Calculated properties

CuMo8 (I4/mmm), +1.5% uniaxial strain along [110] | r2SCAN | cell length a: 9.388 Å | length of lattice vector c: 3.138 Å | crystallographic density D_x: 9.984 g cm⁻³ | average distance from each atom to its closest neighbor: 2.676 Å | minimum first-shell coordination distance d_min of Cu: 2.705 Å | maximum first-shell bond length around copper: 2.736 Å
monoclinic ordered Ge₀.₇₅Sn₀.₂₅C (Pm) | r2SCAN | heat of formation: 0.9 eV atom⁻¹
Pd2GaPb3 (Fmm2) | optPBE-vdW | heat of formation: -0.2 eV atom⁻¹
rhombohedral Mn1 Sb4 Se8 (R3̄m), (0001) in-plane biaxial strain of +1.6% | SevenNet-l3i5 (machine-learned potential) | V/N: 27 A^3/atom
MnWP2 (P63/mmc) | LDA (remark: doubtful) | electron spin polarization in an energy window around E_F: -14.49 %
tetragonal Ga2 S2 Te1 (I4₁md) | PBEsol (remark: doubtful) | directional harmonic mean hole mass ⟨1/m_h*⟩⁻¹: 0.491 mₑ
hexagonal Mo2 N1 W1 (P6₃/mmc) | SevenNet-0 (machine-learned potential) | V/N: 13 A^3/atom
tetragonal Ba5 O1 P2 Se1 (P4/mmm) | PBEsol | bulk modulus B_0: 42 GPa
Y4AgAuZn2 (Pmm2) | r2SCAN | calculated energy gap: 0.0 eV
rhombohedral La1 Na1 O6 Zr2 (R3), -2.25% strain along the [11̄00] axis, no transverse cell relaxation | r2SCAN | calculated minimum direct energy gap: 4.599 eV
Cs2KVBr6 (Fm-3m) | TM | total magnetic moment per atom: 0.2 Bohr magnetons per atom
trigonal Al3 In3 N5 Sb1 (P3m1) | LDA (remark: doubtful: it includes the strain energy of another functional's geometry) | heat of formation: -0.7 eV atom⁻¹
monoclinic C₁₂H₄Cl₄S₄ (P2₁/c), pressurized to 4 GPa | DD-RSH-CAM | calculated minimum direct energy gap: 4.147 eV
tetragonal Cd1 Cu2 Y2 (P4/mbm) | PBEsol | calculated energy gap: 0.0 eV
tetragonal Al3 Au5 (P4/mmm) | r2SCAN | cell length a: 3.400 Å | length of lattice vector c: 11.36 Å | crystallographic density D_x: 13.47 g cm⁻³ | average distance from each atom to its closest neighbor: 2.719 Å
cubic strontium cobalt tungstate (Fm3̄m), (001) in-plane biaxial strain of +1.6% | PBEsol | V/N: 12 A^3/atom; vs lab value: unstrained Sr2CoWO6 (P21/c): volume 12.39 Å³/atom (diffraction)
RbH3Cu2S2O10 (C2/m) | r2SCAN (remark: not the ground state) | heat of formation: -1.4 eV atom⁻¹
InGaAl8As4P6 (Pm), +1.5% biaxial strain in the (001) plane | WC | directional harmonic mean hole mass ⟨1/m_h*⟩⁻¹: 0.276 mₑ
Zr6RuO (P-1) | SOGGA (remark: doubtful: it includes the strain energy of another functional's geometry) | heat of formation: -0.8 eV atom⁻¹
tetragonal zirconium germanate (I4₁/amd), constrained to the UGeO₄ lattice | HSE06 | calculated energy gap: 5.3 eV
rhombohedral Bi2 Fe1 O6 Ti1 (R3̄), (0001) biaxial strain, ε_∥ = +3%, ε_⊥ = 0 | PBEsol | max. atomic spin moment m_s: 3.582 μB | ΔE vs. the undeformed cell: 19.49 meV per atom | avg. in-plane stress (+ = tension): 8.568 GPa
tetragonal Cu2 Ge1 Se4 Zn1 (I4̄) | PET-OMat-S (machine-learned potential) | bulk modulus B_0: 61 GPa
monoclinic As5 Ga6 P1 (C2), +2% uniaxial deformation along [100] | HSE06 | V/N: 23 A^3/atom
monoclinic Al1 Cl6 Sb1 (C2/m), (010) in-plane biaxial strain of +0.5% | CHGNet 0.3.0+D3(BJ) (machine-learned potential) | ΔE vs. the undeformed cell: 0.069 meV per atom | avg. in-plane stress (+ = tension): 0.079 GPa
V4CoNi3Si4 (Pmm2) | HSE06 | density of states N(E) averaged over approximately E_F ± 0.4 eV: 0.305 states/eV per atom
trigonal Cu1 F6 Ge1 (P3̄) | PBEsol (remark: doubtful) | electron spin polarization in an energy window around E_F: -37.88 % | max. atomic spin moment m_s: 0.650 μB | E − E(R3̄ ordering): 157.2 meV per atom
monoclinic Ag1 Cu1 Mg1 Zn6 (Cm), (010) in-plane biaxial strain of -0.75% | SevenNet-l3i5 (machine-learned potential) | V/N: 15 A^3/atom
TiZrO4 (C2/m), +3% uniaxial strain along [001], other dimensions held | r2SCAN (remark: doubtful) | conduction-band effective mass: 3.02 mₑ
tetragonal Al5 Co1 Mn4 (P4/mmm), (001) biaxial strain, ε_∥ = +1%, ε_⊥ = 0 | r2SCAN | density of states N(E) averaged over approximately E_F ± 0.2 eV: 0.494 states/eV per atom | electron spin polarization in an energy window around E_F: -34.29 % | max. atomic spin moment m_s: 2.906 μB | ΔE vs. the undeformed cell: 2.492 meV per atom | avg. in-plane stress (+ = tension): 2.886 GPa
orthorhombic ordered Cs₀.₅Rb₁.₅PBr₅ (Pmm2), pressurized to 1.5 GPa | r2SCAN+D3(BJ) | directional harmonic mean hole mass ⟨1/m_h*⟩⁻¹: 1.418 mₑ
orthorhombic Cs3 F1 H2 (Cmcm) | PBEsol | strong optical absorption onset E_onset at 10 μm⁻¹: 3.459 eV | reflectance at 589 nm: 9.994 % | index of refraction at 589 nm: 1.925 | optical extinction coefficient at a wavelength of 589 nm: 0.000 | index of refraction at 193 nm: 1.697 | optical extinction coefficient at a wavelength of 193 nm: 0.654
hexagonal Al1 Hf1 Ni1 Pd1 (P6̄m2) | SevenNet-0 (machine-learned potential) | bulk modulus B_0: 159 GPa